Simulation summary

DFT (LDA) run on Mg4Bi6O13 (Amm2) (remark: doubtful: it includes the strain energy of another functional's geometry) finished: heat of formation = -1.94 eV per atom
DFT (LDA) run on Cd3ZnSe3Te (P3m1) finished: mean atomic volume = 27.3 A^3/atom
HISS run on L12 MnNi3 (Pm-3m), +2% uniaxial strain along [001] (remark: doubtful: the run may have ended in a false, metastable or unconverged electronic or spin state) finished: N(E) within ~0.2 eV of EF = 0.335 states/eV per atom, spin polarization P close to the Fermi level = -32.10 %, strain energy = -0.146 meV per atom, uniaxial stress σ (positive in tension) = 0.741 GPa
PET-OMat-S (machine-learned potential) run on Pt6AuMn (Fm-3m) (remark: not the ground state) finished: speed of sound (longitudinal, polycrystalline) = 3.570 km/s, transverse sound velocity vt of the polycrystalline aggregate = 1.560 km/s, Debye temperature from elastic constants = 209.5 K
PET-OMat-S (machine-learned potential) run on Zr5Cr (Cmmm) (remark: doubtful: it relaxed to a cell whose proportions differ from the given one's by over 8%) finished: bulk modulus B0 = 90 GPa
SevenNet-l3i5 (machine-learned potential) run on Ge3Si7 (Imm2), -0.5% uniaxial strain parallel to [010] finished: mean atomic volume = 21.3 A^3/atom
DFT-HSE06 run on Mg7ZnSi4 (P-43m) finished: heat of formation = -0.14 eV per atom
DFT-r2SCAN run on CrB4 (Immm), -0.8% biaxial strain in the (001) plane finished: unit-cell parameter a = 2.826 angstrom, lattice constant b = 4.694 angstrom, c-axis length = 5.467 angstrom, theoretical density = 4.361 g/cm^3, mean NN distance = 1.794 angstrom, minimum distance from B to its nearest neighbors = 1.722 angstrom [lab value: CrB4 (Immm): a = 2.866, b = 4.744, c = 5.477 Å (diffraction, on the paper's own axes); unstrained CrB4 (orthorhombic, Pnnm): density 4.25 g/cm³]
SOGGA run on SrCd2F6 (P-31m) finished: hole conductivity effective mass (directional harmonic mean) = 3.642 m_e, shear modulus (VRH average) = 18.59 GPa, modulus of elasticity (Hill average) = 50.57 GPa, C11 = 96.63 GPa, C12 = 61.43 GPa, C13 = 53.61 GPa
DFT-PBEsol run on MgW2Si2 (P4/mbm) finished: theoretical density = 10.30 g/cm^3, mean NN distance = 2.511 angstrom, unit-cell parameter a = 6.624 angstrom, c-axis length = 3.294 angstrom, mean W-site bond distance (CN = 6) = 2.553 angstrom
MS1 run on Sr2CaO2ClBr (I4mm) finished: conduction-band effective mass = 0.36 m_e
DFT-PBEsol run on Sr2AuAl (R3m) finished: C13 = 13.74 GPa, C33 = 21.00 GPa, C44 = 5.83 GPa, Poisson's ratio (Hill) = 0.314, speed of sound (longitudinal, polycrystalline) = 2.701 km/s, transverse sound velocity vt of the polycrystalline aggregate = 1.407 km/s
vdW-DF3-opt2 run on LaMo2Si2C (P4/mmm) finished: heat of formation = -0.52 eV per atom
SevenNet-0 (machine-learned potential) run on Sc4P3Se (I4/mmm) finished: shear modulus (VRH average) = 47.28 GPa, modulus of elasticity (Hill average) = 120.2 GPa, C11 = 185.7 GPa, C12 = 37.16 GPa, C13 = 37.34 GPa, C33 = 192.2 GPa
DFT-HSE06 run on MgZn3Se3Te (Pmm2) (remark: without LO-TO splitting) finished: maximum zone-center phonon frequency (no LO-TO splitting) = 316 cm⁻¹
DFT-r2SCAN run on TiInSb (P4/nmm) finished: 300 K lattice-scattering resistivity in the basal plane = 46.05 uOhm cm, phonon contribution to the c-axis resistivity at 300 K = 75.93 uOhm cm, electron-phonon interaction constant lambda = 0.951, average distance an electron travels between collisions at 300 K = 2.519 nm